Computed values

CuInSTe2Zr in Cmcm, orthorhombic by r2SCAN meta-GGA => r2SCAN gap without SOC 0.07 eV
CH2N6O2 in P-1, triclinic by r2SCAN meta-GGA => r2SCAN gap without SOC 3.52 eV
C3H6N8O3 in P2_1/c, monoclinic by r2SCAN meta-GGA => r2SCAN gap without SOC 2.81 eV
Bi2CdK2Sr in Pmc2_1, orthorhombic by r2SCAN meta-GGA => r2SCAN gap without SOC 0.17 eV
BaO3Pd in P6_3mc, hexagonal by r2SCAN meta-GGA => r2SCAN gap without SOC 1.94 eV
Ag4F5Na in I4/m, tetragonal by r2SCAN meta-GGA => r2SCAN gap without SOC 0.69 eV
HgGaSCl in P3m1 by r2SCAN meta-GGA => r2SCAN gap without SOC 1.20 eV
CsHgNaTe2 in I-4m2, tetragonal by r2SCAN meta-GGA => r2SCAN gap without SOC 0.79 eV
Mg2GaPN4 in Pmn21 by r2SCAN meta-GGA => r2SCAN gap without SOC 3.13 eV
RbNaTe5 in Cm by r2SCAN meta-GGA => r2SCAN gap without SOC 0.17 eV
SrTiGeO5 in C2/c by r2SCAN meta-GGA => r2SCAN gap without SOC 3.25 eV
Ni3PtS6Tl2 in P-3m1, trigonal by r2SCAN meta-GGA => r2SCAN gap without SOC 0.54 eV
triplite-type Cd2FO4P by r2SCAN meta-GGA => r2SCAN gap without SOC 3.14 eV
Cs2Mg2SnTe4 in C2/m, monoclinic by r2SCAN meta-GGA => r2SCAN gap without SOC 1.47 eV
IrAsBr2 in P3m1 by r2SCAN meta-GGA => r2SCAN gap without SOC 1.58 eV
BiGaO6Te in P312, trigonal by r2SCAN meta-GGA => r2SCAN gap without SOC 2.84 eV; vs measured: band gap 3.49 eV (298 K, UV-vis diffuse reflectance)
BaCu2Sb2Se6 in P-1, triclinic by r2SCAN meta-GGA => r2SCAN gap without SOC 0.49 eV
O3PRb in Pnma, orthorhombic by r2SCAN meta-GGA => r2SCAN gap without SOC 5.61 eV
BrGaPo in Pnnm, orthorhombic by r2SCAN meta-GGA => r2SCAN gap without SOC 1.72 eV
GeNa2S5Ti in Cmc2_1, orthorhombic by r2SCAN meta-GGA => r2SCAN gap without SOC 1.39 eV
Ba2ClHI2 in P-4m2, tetragonal by r2SCAN meta-GGA => r2SCAN gap without SOC 3.46 eV
HfO6SrTe in P-31c, trigonal by r2SCAN meta-GGA => r2SCAN gap without SOC 3.70 eV
PSbSr2Zn in Cmc2_1, orthorhombic by r2SCAN meta-GGA => r2SCAN gap without SOC 0.38 eV
H6MgSr2 in P-3m1, trigonal by r2SCAN meta-GGA => r2SCAN gap without SOC 3.31 eV